Calculated properties

With HSE06 hybrid DFT, we obtain for Al2OSe2 (Imm2) a lattice constant a of 3.843 Å, a lattice constant b of 10.79 Å, a lattice constant c of 5.649 Å, a density of 3.233 g/cm³, a mean distance to the nearest neighbour of 1.974 Å and a mean distance from O to its 2 nearest neighbours of 1.692 Å. With r2SCAN meta-GGA, we obtain for MgSnC2O6 (R-3) a lattice constant a of 4.903 Å and a lattice constant c of 16.44 Å. With r2SCAN meta-GGA, we obtain for Se-site Br in ZnAlAsSe (R3m) (1 in 7) a lattice constant a of 4.014 Å, a lattice constant c of 19.77 Å, a mean distance from the doped site to its 4 nearest neighbours of 2.740 Å and a change in volume per atom of 0.989 %. Calculations on Se-site I (site 5 of 5) in Hf3Pt2Se10 (C2/m) (3.33% I) with r2SCAN+D3(BJ) yield a lattice constant a of 13.89 Å, a lattice constant b of 3.737 Å, a lattice constant c of 14.10 Å, a mean distance from the doped site to its 3 nearest neighbours of 2.901 Å and a change in volume per atom of 0.702 %. Calculations on Fe-site Co in D019 Fe3Ga (1 in 18) with r2SCAN meta-GGA yield a lattice constant a of 5.159 Å, a lattice constant c of 4.223 Å, a mean distance from the doped site to its 12 nearest neighbours of 2.567 Å and a change in volume per atom of -0.203 %. With GGA-PBEsol, we obtain for Ti-site Zr (6-fold site) in TiO2(B) (C2/m) (1 in 12) a lattice constant a of 12.25 Å, a lattice constant b of 3.749 Å, a lattice constant c of 6.578 Å, a mean distance from the doped site to its 6 nearest neighbours of 2.072 Å and a change in volume per atom of 1.972 %. With r2SCAN meta-GGA, we obtain for Pb-site Au (site 1 of 4) in Pb4Sn3S6Se (Cm) (1 in 12) a lattice constant a of 14.18 Å, a lattice constant b of 4.161 Å, a lattice constant c of 12.59 Å and a change in volume per atom of -1.476 %. With r2SCAN meta-GGA, we obtain for La-site Ca in anti-ThCr2Si2-type La2BiO2 (1 in 10) a lattice constant a of 4.051 Å, a lattice constant c of 14.48 Å, a mean distance from the doped site to its 4 nearest neighbours of 2.322 Å and a change in volume per atom of 0.452 %. With r2SCAN meta-GGA, we obtain for Si-site Ga (site 3 of 6) in PtSi3P2 (P1) (1 in 24) a lattice constant a of 4.874 Å, a lattice constant b of 5.514 Å, a lattice constant c of 8.115 Å, a mean distance from the doped site to its 4 nearest neighbours of 2.387 Å and a change in volume per atom of 0.357 %. With GGA-PBEsol, we obtain for S-site Cl (3-fold site) in Chevrel-phase UMo6S8 (6.25% Cl) a lattice constant a of 8.877 Å, a lattice constant c of 11.38 Å, a mean distance from the doped site to its 3 nearest neighbours of 2.437 Å and a change in volume per atom of 0.636 %. With GGA-PBEsol, we obtain for Cl-site I in CsCdCl2Br (P4/mmm) (1 in 12) a lattice constant a of 5.272 Å, a lattice constant c of 5.477 Å, a mean distance from the doped site to its 2 nearest neighbours of 2.851 Å and a change in volume per atom of 2.374 %. Calculations on In2GeTe6 (C2/c) with GGA-PBEsol yield a lattice constant a of 14.33 Å, a lattice constant b of 13.38 Å, a lattice constant c of 8.200 Å, a density of 5.203 g/cm³, a mean distance to the nearest neighbour of 2.677 Å and a β of the conventional cell of 119.9 °. Calculations on ZrTiO4 (P-421m) with GGA-PBEsol yield a lattice constant a of 4.722 Å, a lattice constant c of 6.194 Å, a density of 4.885 g/cm³, a mean distance to the nearest neighbour of 1.970 Å and a shortest distance between two atoms of 1.938 Å. In the lab, ZrTiO4 (orthorhombic, Pbcn) shows a density of 5.15 g/cm³ (theoretical density from unit cell). Calculations on Sr3MgO (Pm-3m) with r2SCAN meta-GGA yield a lattice constant a of 5.305 Å. With r2SCAN meta-GGA, we obtain for Mg-site Cu in KMg4Sb3 (P4/mmm) (1 in 16) a lattice constant a of 4.665 Å, a lattice constant c of 11.05 Å, a mean distance from the doped site to its 9 nearest neighbours of 3.071 Å and a change in volume per atom of -2.143 %. With r2SCAN meta-GGA, we obtain for Cu5Zn6 (Immm) a lattice constant a of 4.014 Å, a lattice constant b of 6.011 Å, a lattice constant c of 11.88 Å, a density of 8.226 g/cm³, a mean distance to the nearest neighbour of 2.490 Å and a shortest distance between two atoms of 2.451 Å. With r2SCAN meta-GGA, we obtain for CaCuP (P63/mmc) a lattice constant a of 4.014 Å and a lattice constant c of 7.903 Å. In experiments on it, a = 4.056, c = 7.805 Å (powder XRD). With r2SCAN meta-GGA, we obtain for Au substituting for Cu in Ba4Mg2RhCu (P-6m2) (1 in 4) a lattice constant a of 4.667 Å, a lattice constant c of 17.55 Å, a mean distance from the doped site to its 3 nearest neighbours of 2.743 Å and a change in volume per atom of 0.268 %. Calculations on Sn substituting for Te in PtTe2 (P-3m1) (2.78% Sn) with r2SCAN meta-GGA yield a lattice constant a of 4.052 Å, a lattice constant c of 5.458 Å, a mean distance from the doped site to its 3 nearest neighbours of 2.732 Å and a change in volume per atom of -0.706 %. Calculations on I substituting for Te (site 3 of 3) in Ag3VTe4 (Pmn21) (1 in 16) with r2SCAN meta-GGA yield a lattice constant a of 8.753 Å, a lattice constant b of 7.649 Å, a lattice constant c of 7.428 Å, a mean distance from the doped site to its 4 nearest neighbours of 2.930 Å and a change in volume per atom of 1.051 %. With r2SCAN meta-GGA, we obtain for La-site Sc in low-temperature orthorhombic La2NiO4 (25% Sc) a lattice constant a of 5.574 Å, a lattice constant b of 12.34 Å, a lattice constant c of 5.426 Å and a change in volume per atom of -2.335 %. With r2SCAN+D3(BJ), we obtain for O-site N in BaP2O4H4 (Ccce) (1 in 16) a lattice constant a of 6.249 Å, a lattice constant b of 15.04 Å, a lattice constant c of 6.159 Å, a mean distance from the doped site to its nearest neighbour of 1.604 Å and a change in volume per atom of -0.003 %. With r2SCAN meta-GGA, we obtain for Ca-site Na in CaGa4 (I4/mmm) (1 in 9) a lattice constant a of 4.307 Å, a lattice constant c of 10.70 Å, a mean distance from the doped site to its 16 nearest neighbours of 3.352 Å and a change in volume per atom of -0.036 %. With r2SCAN+D3(BJ), we obtain for La substituting for Ta (site 2 of 3) in TaSe2 (P-6m2) (1 in 16) a lattice constant a of 3.497 Å, a lattice constant c of 25.67 Å, a mean distance from the doped site to its 6 nearest neighbours of 2.817 Å and a change in volume per atom of 2.760 %. Calculations on Tl2LiMnH6 (P-3m1) with r2SCAN meta-GGA yield a lattice constant a of 5.471 Å, a lattice constant c of 4.971 Å, a density of 6.142 g/cm³, a mean distance to the nearest neighbour of 1.906 Å and a mean distance from Tl to its 9 nearest neighbours of 2.787 Å. Calculations on Ba-site Sr (12-fold site) in Ba2Ta2O7 (Cmcm) (1 in 8) with r2SCAN meta-GGA yield a lattice constant a of 4.035 Å, a lattice constant b of 27.34 Å, a lattice constant c of 5.867 Å, a mean distance from the doped site to its 12 nearest neighbours of 2.823 Å and a change in volume per atom of -0.520 %. Calculations on Hf substituting for Al (11-fold site) in Cu2Al3 (P-3m1) (1 in 27) with r2SCAN meta-GGA yield a lattice constant a of 4.115 Å, a lattice constant c of 5.038 Å, a mean distance from the doped site to its 11 nearest neighbours of 2.800 Å and a change in volume per atom of 1.523 %. Calculations on Si-site Ga (site 2 of 2) in MgBeSi2As4 (I-4) (1 in 10) with r2SCAN meta-GGA yield a lattice constant a of 5.588 Å, a lattice constant c of 10.88 Å, a mean distance from the doped site to its 4 nearest neighbours of 2.464 Å and a change in volume per atom of 0.421 %. With r2SCAN meta-GGA, we obtain for Sb substituting for Cd (site 2 of 2) in Cd3Hg2S4Se (F222) (1 in 9) a lattice constant a of 6.037 Å, a lattice constant b of 6.050 Å, a lattice constant c of 29.43 Å, a mean distance from the doped site to its 4 nearest neighbours of 2.644 Å and a change in volume per atom of 2.091 %. Calculations on Zr5P2Se4 (C2/m) with r2SCAN+D3(BJ) yield a lattice constant a of 6.380 Å, a lattice constant b of 3.683 Å and a lattice constant c of 19.47 Å. Calculations on Na2TlInS4 (P2/m) with r2SCAN meta-GGA yield a lattice constant a of 6.713 Å, a lattice constant b of 3.869 Å and a lattice constant c of 7.023 Å. With r2SCAN meta-GGA, we obtain for Sc-site Ti in ScTaCo2Bi2 (Pmn21) (1 in 4) a lattice constant a of 4.292 Å, a lattice constant b of 8.608 Å, a lattice constant c of 6.088 Å, a mean distance from the doped site to its 10 nearest neighbours of 2.871 Å and a change in volume per atom of -1.019 %.